DFT results

TiW (space group Cmmm) by PBE => E_f -0.01 eV/atom
Ti2SiGe (space group C2/m) by PBE => DOS near E_F (about ±0.2 eV) 0.546 states/eV per atom
C14 HfAl2 (space group P63/mmc), -0.8% biaxial strain in the (0001) plane by PBE => DOS near E_F (about ±0.4 eV) 0.349 states/eV per atom, strain-induced change in total energy 2.053 meV per atom, average in-plane normal stress (+ tensile, − compressive) -2.276 GPa
BiTaSe4 (space group P-6m2) by PBE+D3(BJ) => volume 24.1 A^3/atom
RbLiTa2O6 (space group R32) by PBEsol => cell length a 5.576 angstrom, cell length c 13.82 angstrom, ρ 7.364 g/cc, average nearest-neighbor distance ⟨d_NN⟩ 2.109 angstrom, shortest Rb–neighbor distance in the first coordination shell 2.692 angstrom, longest center-to-vertex distance in the Rb coordination polyhedron 2.884 angstrom
VTaC2 (space group P4/mmm) by WC => volume 10.1 A^3/atom
SrCa6Cd (space group P4/mmm), -0.8% biaxial strain in the (001) plane by PBEsol => relative change in the (001) interplanar spacing 1.189 %
W4Se7S, nanosheet by PBE (remark: doubtful: it includes the strain energy of another functional's geometry) => E_f -0.49 eV/atom
arsenic (As) (space group P4/mmm) by CHGNet 0.3.0 (machine-learned potential) (remark: doubtful: it includes the strain energy of another functional's geometry) => ΔE (vs. Pm-3m phase) -0.26 meV per atom
In2PAs (space group P3m1) by GFN1-xTB (tight binding) => volume 27.3 A^3/atom
HfZrTiN3 (space group P-6m2), +0.5% biaxial strain in the (0001) plane by PBE => cell length a 3.120 angstrom, cell length c 16.04 angstrom, ρ 8.832 g/cc, average nearest-neighbor distance ⟨d_NN⟩ 2.229 angstrom, shortest Ti–neighbor distance in the first coordination shell 2.200 angstrom, longest center-to-vertex distance in the Ti coordination polyhedron 2.205 angstrom
TiSn2SiO8 (space group P3m1), at 2 GPa by PBE+U => conduction-band effective mass 0.80 m0
PHF2 (space group P212121) by r2SCAN+D3(BJ) => longest center-to-vertex distance in the H coordination polyhedron 1.409 angstrom
cubic strontium titanium oxide, +2% biaxial strain in the (001) plane by PBEsol => volume 12.2 A^3/atom; vs experimental value: unstrained SrTiO3 (Pm-3m): volume = 11.91 Å³/atom (diffraction)
WMo2ReS8 (space group P3m1) by PBE (remark: doubtful: it includes the strain energy of another functional's geometry) => E_f -0.72 eV/atom
rutile stannic oxide (space group P42/mnm) by HSE06 => calculated band gap 2.30 eV; vs experimental value: band gap = 3.7 eV (n-type)
Cd2SSe (space group R3m), +5.4% shear strain between [11-20] and [0001] by Stillinger-Weber (force field) => strain-induced change in total energy 7.960 meV per atom, shear stress component 1.796 GPa
Pb8Se7Te (space group C2/m), -2% biaxial strain in the (100) plane by PBEsol => volume 28.4 A^3/atom
barium metal (Ba) (space group I4/mmm) by PET-OMat-S (machine-learned potential) => modulus of rigidity (Hill average) 8.15 GPa, modulus of elasticity (Hill average) 18.22 GPa, energy relative to the body-centred cubic (bcc) structure -2.76 meV per atom, Poisson's ratio (Voigt–Reuss–Hill average) 0.118; vs experimental value: Ba (Im-3m): shear modulus = 4.86 GPa; Ba (bcc, Im-3m): Young's modulus = 12.8 GPa (300 K, annealed), Poisson's ratio = 0.28
lacunar spinel Mo4AlS8 (space group F-43m) by PBE (remark: doubtful: it includes the strain energy of another functional's geometry) => E_f -0.89 eV/atom
zinc-blende CdTe (space group F-43m) by PBE+D3(BJ) => bulk modulus 40 GPa; vs experimental value: bulk modulus = 42.9 GPa
barium hydride fluoride (BaHF) (space group F-43m) by LAK => E_f -2.43 eV/atom
SnAl2GeO6 (space group R3), +2.4% biaxial strain in the (0001) plane by PBEsol => relative change in the (0001) interplanar spacing -1.312 %
HfSSe (space group P3m1), +1% biaxial strain in the (0001) plane by HSE06@PBE => calculated minimum direct energy gap 2.588 eV